Q: What does DFT-r2SCAN give for the tetragonal Zn4Li3AsS8(102) surface [P-4] (remark: may be polar)?
A: The surface energy per unit area is 0.54 J m-2.

Q: What does DFT-PBEsol give for monoclinic In5Rh6Li [C2/m]?
A: The modulus of rigidity (G) is 75 GPa and the E-modulus is 194 GPa.

Q: What does DFT-HSE06 give for monoclinic Ga2CuLiO4 [Pc]?
A: The magnetization M is 0.00 μB per atom.

Q: What does DFT-HSE06 give for La3YS6 [P21/m]?
A: The theoretical direct band gap is 1.61 eV and the bandgap calculated with spin–orbit coupling (SOC) is 1.59 eV.

Q: What does r²SCAN+U give for monoclinic Ti2O3 [C2/c]?
A: The theoretical Eg is 0.86 eV.
Measurements on Ti2O3 (corundum, R-3c) find a band gap of 0.1 eV (earlier experiment).

Task: estimate the DFT-r2SCAN result for MgTiGaB3 [P-3m1].
Answer: V/N 11.1 Å^3/atom

Q: What does DFT-r2SCAN give for cubic CeN [Fm-3m] (nonmagnetic calculation)?
A: The V/N is 16.0 Å^3/atom.
When CeN (Fm-3m) is measured, the volume is 15.73 Å³/atom (diffraction).

Q: What does DFT-r2SCAN give for the rhombohedral Hf4CaCN4(10-110) surface [R-3m] (remark: on (1 0 −1 10), N next to Ca, H to N)?
A: The dissociative chemisorption energy of NH3 with fragments on neighbouring sites at the r²SCAN level is -0.84 eV.

Q: What does DFT-HSE06 give for orthorhombic Ag3B5O9 [P212121]?
A: The theoretical Eg is 3.25 eV.

Task: estimate the r²SCAN, against HSE06's band edges result for interstitial H in B3AsP2 [Imm2].
Answer: donor transition level below the conduction band minimum 1.11 eV, depth of the deepest CTL from the closest band edge 0.73 eV and formation energy of H_i⁺ at the VBM 2.40 eV

Task: estimate the DFT-r2SCAN result for the orthorhombic TcNbO4(001) surface [Pbcn].
Answer: r²SCAN adsorption energy E_ads of molecularly adsorbed H2 -0.39 eV

Task: estimate the r²SCAN+rVV10 result for NaBiTiO4 [Pca21].
Answer: density 6.22 g/cc, energy relative to competing phases 23 meV per atom and cohesive energy (E_coh) 5.21 eV atom⁻¹